{"formula": "orthorhombic Au3Bi(100) slab", "sg": "Pmmn", "case": "d_slab = 7.0 Å", "xc": "PBEsol", "computed bandgap [eV]": 0.00}
{"formula": "orthorhombic PdNiInSb", "sg": "Pmn21", "xc": "PBEsol", "computed bandgap [eV]": 0.00}
{"formula": "vacancy-ordered double perovskite Cs2SnCl6", "sg": "Fm-3m", "xc": "PBEsol", "computed bandgap [eV]": 2.61, "observed": "optical gap = 3.97 eV (cubic vacancy-ordered double perovskite, powder, UV-visible reflectance/absorption)"}
{"formula": "monoclinic La3LuO6(010) slab", "sg": "Cm", "case": "d_slab = 7.7 Å", "xc": "r2SCAN+D3(BJ)", "computed bandgap [eV]": 3.24}
{"formula": "triclinic TiTa2NbC4", "sg": "P-1", "xc": "PBEsol", "computed bandgap [eV]": 0.00}
{"formula": "PbMgSSe", "sg": "R3m", "case": "(11-20) surface, 8.0 Å film", "xc": "HSE06@PBE", "computed bandgap [eV]": 2.43}
{"formula": "tetragonal PbSn4SeTe4(110) slab", "sg": "I4mm", "case": "d_slab = 9.6 Å", "xc": "PBE", "computed bandgap [eV]": 0.52}
{"formula": "monoclinic FeTi2S2Se2", "sg": "C2/m", "xc": "r2SCAN", "computed bandgap [eV]": 0.00}
{"formula": "cubic zinc telluride", "xc": "HSE06@PBE", "computed bandgap [eV]": 2.23, "observed": "band gap = 2.25 eV (cubic, 300 K)"}
{"formula": "tetragonal ordered Ge0.5Si0.5O2(110) slab", "sg": "I41md", "case": "d_slab = 6.5 Å", "xc": "LDA", "computed bandgap [eV]": 2.95}
{"formula": "ordered TiSe0.5S1.5", "case": "ultrathin sheet", "xc": "PBE", "computed bandgap [eV]": 0.48}
{"formula": "trigonal WSiGe(0001) slab", "sg": "P3212", "case": "d_slab = 8.9 Å", "xc": "HSE06", "computed bandgap [eV]": 0.00}
{"formula": "orthorhombic TiGeSi", "sg": "Fdd2", "xc": "PW91", "computed bandgap [eV]": 0.00}
{"formula": "GeSiCSn", "sg": "P3m1", "xc": "AM05", "computed bandgap [eV]": 0.00}
{"formula": "rhombohedral ordered Sc0.5Al0.5N(11-20) slab", "sg": "R3m", "case": "d_slab = 6.6 Å", "xc": "HSE06", "computed bandgap [eV]": 2.96}
{"formula": "trigonal selenium", "sg": "P3121", "xc": "PBE", "computed bandgap [eV]": 1.00, "observed": "band gap = 1.86 eV"}